Simulation summary

## brownmillerite Ca2Co2O5 in Ima2
r²SCAN+U results
volume: 11.9 Å³ per atom
measured: Ca2Co2O5 (Pbcm): volume 11.94 Å³/atom (100 K, diffraction)

## monoclinic manganese vanadium fluoride (MnVF5) in C2/c
DFT-PBE results
formation enthalpy: -2.62 eV per atom

## monoclinic dichromium pentafluoride (Cr2F5) in C2/c
hybrid DFT (HSE06) results
decrease in HSE06 E_g on switching to the FM configuration: 0.04 eV
HSE06 band gap in the ferromagnetic state: 2.58 eV

## rhombohedral palladium platinum iodide (PdPtI4) in R32
HSE06+D3 results
calculated E_g: 0.57 eV